First-principles data

Ga2In2Te5Se (Cm) by B3PW91 => computed minimum direct energy gap 1.311 eV
Pt2Se6Sn (C2/m, no. 12) by rVV10 => computed minimum direct energy gap 0.805 eV
ordered CdS0.5Se0.5 (P-4m2, no. 115) by evGW@r²SCAN => computed minimum direct energy gap 1.929 eV
AlB2N3 (Imm2) by evGW@r²SCAN => computed minimum direct energy gap 5.271 eV
gallium sesquiselenide (I41md, no. 109), under biaxial strain of +2.4% in the (001) plane, other dimensions fixed by evGW0@r²SCAN => computed minimum direct energy gap 3.271 eV; vs measured: unstrained Ga2Se3 (α, sphalerite, F-43m): smallest direct gap = 2.1 eV
zinc telluride (P42/mnm, no. 136) by PBEsol0 => computed minimum direct energy gap 3.012 eV; vs measured: ZnTe (zinc blende, F-43m): band gap = 2.25 eV
CsCuTe (P63/mmc, no. 194) by HSE03 => computed minimum direct energy gap 1.304 eV
Na3CdH5 (I4/mcm) by HSE06 => computed minimum direct energy gap 4.575 eV
AlCd2CuSe4 (I-42m, no. 121), using the CuZn2AlSe4 cell parameters by HSE06 => computed minimum direct energy gap 2.224 eV
ordered In0.25Al0.75P (P3m1, no. 156), shear strain of +4.5% between the [0001] and [1-100] directions by HSE06 => computed minimum direct energy gap 2.459 eV
RbKAu2SeS (Amm2), -1% biaxial strain in the (001) plane by HSE06 => computed minimum direct energy gap 3.100 eV
Cs3Cl2Br (P-3m1) by r²SCAN0 => computed minimum direct energy gap 6.638 eV
SrZrSeO6 (P312), on the lattice of SrZrTeO6 by HSE12s => computed minimum direct energy gap 3.845 eV
CaIn2O6Ti (R3, no. 146), P = 9 GPa by DD-r²SCANH => computed minimum direct energy gap 5.555 eV
lanthanum oxide bromide (P4/nmm, no. 129) by HSE06 (remark: doubtful: it relaxed to a cell whose proportions differ from the given one's by over 8%) => computed minimum direct energy gap 5.490 eV; vs measured: optical gap = 5.35 eV (powder, diffuse reflectance edge)
AgI5Zn2 (P1, no. 1), P = 1.5 GPa by r²SCAN+D3(BJ)-ATM => computed minimum direct energy gap 2.651 eV
AlAs5B4 (R3m, no. 160) by r²SCAN => computed minimum direct energy gap 1.154 eV
AlAs2In2N (I-4m2, no. 119), (001) in-plane biaxial strain of +0.5% by HSE06 => computed minimum direct energy gap 0.152 eV
CdGaInSe2Te2 (C2, no. 5), uniaxial strain ∥ [001]: +1.2% by DSH => computed minimum direct energy gap 2.055 eV
CIn2O (I-42d, no. 122) by HSE06 => computed minimum direct energy gap 0.800 eV
Ga5P4As (Imm2) by MVS => computed minimum direct energy gap 2.118 eV; vs measured: GaP0.8As0.2 (alloy, F-43m): smallest direct gap = 2.44 eV (polycrystal, 1e+17 carriers per cm³, 300 K, electroreflectance)
KNa4CuO2Se (P4/mmm), +1.5% uniaxial strain along [001] by r²SCAN => computed minimum direct energy gap 1.970 eV
ordered AlP0.8As0.2 (Imm2, no. 44) by HSE06 => computed minimum direct energy gap 2.131 eV
AsAuRb2 (Cmcm, no. 63) by RS-DDH => computed minimum direct energy gap 1.907 eV
CuGaGe2O6 (R3) by HSE06 (remark: doubtful) => computed minimum direct energy gap 1.314 eV
Al3GaInN5 (Imm2, no. 44) by HSE06 => computed minimum direct energy gap 3.909 eV
magnesium titanium trioxide (R32, no. 155) by GGA-PBEsol => computed minimum direct energy gap 2.208 eV; vs measured: MgTiO3 (geikielite, R-3): band gap = 3.7 eV
NaRhS2 (P-3m1, no. 164), uniaxial strain ∥ [11-20]: -1% by r²SCAN => computed minimum direct energy gap 1.380 eV
HgSSeZn (Cc, no. 9), uniaxial strain ∥ [010]: +1.2% by HSE06 => computed minimum direct energy gap 1.184 eV, total energy per atom referenced to zero strain 0.712 meV/atom, σ (uniaxial, tension positive) 0.788 GPa
MgSe2 (Pnnm, no. 58) by HSE06 => computed minimum direct energy gap 2.211 eV
AgBeNaSe4Si (I-4, no. 82), uniaxial strain ∥ [110]: -2.4% by r²SCAN+D3(BJ) => computed minimum direct energy gap 2.204 eV
K2Na2Te4Ti (C222, no. 21), (100) in-plane biaxial strain of -1% by HSE06 => computed minimum direct energy gap 2.149 eV, total energy per atom referenced to zero strain 0.373 meV/atom, average of the two in-plane principal stresses (tension taken as positive) -0.138 GPa